DFT results

With B3LYP, we obtain for zircon-type ScPO4 in I4_1/amd a lattice constant a of 6.643 Å and a lattice constant c of 5.820 Å. Experimentally, ScPO4 (I41/amd) has a = 6.589, c = 5.806 Å (diffraction).

With r²SCANh, we obtain for V6O13 in C2/m a lattice constant a of 11.880 Å, a lattice constant b of 3.643 Å, a lattice constant c of 10.125 Å and a cell angle β of 100.89 degrees. Experimentally, V6O13 (C2/m) has a = 11.922, b = 3.68, c = 10.138 Å (on the paper's own axes).